Computed values

[PBE0] Mg2PBr in R3m, No. 160, at the lattice parameters of Mg2AsBr: computed band gap = 1.82 eV
[HSE06@PBE] indium gallium aluminum oxide In2GaAlO6 in R3, No. 146: computed band gap = 3.72 eV
[DFT (PBE)] wurtzite AlAs in P63mc, -3% biaxial strain in the (0001) plane: computed band gap = 1.44 eV [observed: unstrained AlAs (F-43m): band gap 2.16 eV]
[HSE06 hybrid DFT] rock salt BaS in Fm-3m, No. 225: computed band gap = 3.17 eV [observed: band gap 3.8 eV (rock salt)]
[HSE06 hybrid DFT] As2Te2ClI in P3m1, No. 156: computed band gap = 1.13 eV
[PBE+D3(BJ)] SnSiO4 in I-4, No. 82, (110)-plane biaxial strain: -0.5%: computed band gap = 3.25 eV
[HSE06 hybrid DFT] α-CsPbI3: computed band gap = 1.99 eV
[DFT (PBE)] titanium ruthenium iridium oxide TiRu2IrO8 in Pmmm, No. 47, at the lattice parameters of HfRu2IrO8: computed band gap = 0.00 eV
[DFT-LDA] TaN in P63/mmc, on the lattice of HfN: computed band gap = 0.00 eV [observed: unstrained TaN (ε, hexagonal B35): band gap 0 eV (a metal, no gap)]
[DFT-LDA] Hg2MgSTe2 in Imm2, No. 44, +2% uniaxial deformation along [100], cell otherwise fixed: computed band gap = 0.00 eV
[HSE06@PBE] InPO3 in R3m, No. 160: computed band gap = 1.96 eV
[PBE0@PBE] rubidium yttrium cadmium nitride RbYCdN2 in P222, No. 16, (100)-plane biaxial strain: +1.2%: computed band gap = 1.72 eV
[HSE06@PBE] anatase HfO2 in I4_1/amd, No. 141: computed band gap = 6.29 eV [observed: HfO2 (phase not stated): band gap 5.5 eV (bulk)]
[DFT (PBE)] platinum palladium silicide PtPdSi2 in Cc, No. 9, (010)-plane biaxial strain: +2%: computed band gap = 0.00 eV
[SCAN] chromium gallium oxide Cr3GaO in Pm-3m, No. 221: computed band gap = 0.00 eV
[MS2] tantalum tungsten molybdenum phosphide TaWMo2P4 in Pmm2, No. 25, +1.6% biaxial strain in (001), no Poisson relaxation: computed band gap = 0.00 eV